compound; space group; system; method; remark; result; lab value
HoTiGe; P4/nmm, tetragonal; -; GGA-PBEsol; -; "density of states N(E) averaged over approximately E_F ± 0.4 eV 2.351 states/eV per atom; spin polarisation in the vicinity of the Fermi level -54.14 %; highest spin moment of any atom 3.630 μ_B"; ordered moment 10 μB (for Ho, 2 K, neutron powder diffraction)
bcc W; -; -; TPSS; -; density of states N(E) averaged over approximately E_F ± 0.4 eV 0.483 states/eV per atom; -
CaAuBi; P63mc; -; WC; -; density of states N(E) averaged over approximately E_F ± 0.4 eV 0.243 states/eV per atom; -
CdZn₂SeTe₂; C222, orthorhombic; -; vdW-DF3-opt1; -; density of states N(E) averaged over approximately E_F ± 0.4 eV 0.055 states/eV per atom; -
TiSeS; R3m, rhombohedral; periodic 2/2 multilayer; GFN1-xTB (tight binding); -; density of states N(E) averaged over approximately E_F ± 0.4 eV 1.698 states/eV per atom; -
Ni2TeSe3S3; P31m; 1 + 1 superlattice; GGA-PBEsol; -; "density of states N(E) averaged over approximately E_F ± 0.4 eV 0.545 states/eV per atom; Voigt–Reuss–Hill shear modulus 23.90 GPa; Hill Young's modulus E_H 63.96 GPa; highest Gamma-point phonon wavenumber of the calculated cell 281.5 cm⁻¹; Poisson's ratio (Voigt–Reuss–Hill average) 0.338; polycrystalline longitudinal sound velocity 4.074 km s⁻¹"; -
Au₃PdIn; P3m1, trigonal; -; r²SCAN-L; -; density of states N(E) averaged over approximately E_F ± 0.4 eV 0.339 states/eV per atom; -
Fe₂PtPdSiGe; P4mm, tetragonal; periodic 1/1 multilayer; WC; -; "density of states N(E) averaged over approximately E_F ± 0.4 eV 0.693 states/eV per atom; spin polarisation in the vicinity of the Fermi level -66.81 %; highest spin moment of any atom 1.824 μ_B; magnetocrystalline anisotropy energy (MAE, easy axis positive) 0.234 meV per atom; volumetric magnetocrystalline anisotropy K_mc (positive for easy axis, negative for easy plane) 2.805 MJ/m³; orbital magnetic moment of the most magnetic element 0.057 μ_B"; -
CoIr₂Si₂; P3̄m1, trigonal; -; r²SCAN+rVV10; -; density of states N(E) averaged over approximately E_F ± 0.4 eV 0.248 states/eV per atom; -
TiCoPtAl; Pmma, orthorhombic; -; r2SCAN meta-GGA; doubtful: the average over energy may be far from the value at the Fermi level itself, and can even change the other way; density of states N(E) averaged over approximately E_F ± 0.4 eV 0.697 states/eV per atom; -
MoWGe4; Cmme; 2 + 2 superlattice; GGA-PBEsol; -; density of states N(E) averaged over approximately E_F ± 0.4 eV 0.271 states/eV per atom; -
SrNiCuAu; Pc, monoclinic; periodic 2/2 multilayer; MVS; doubtful: the average over energy may be far from the value at the Fermi level itself, and can even change the other way; density of states N(E) averaged over approximately E_F ± 0.4 eV 0.540 states/eV per atom; -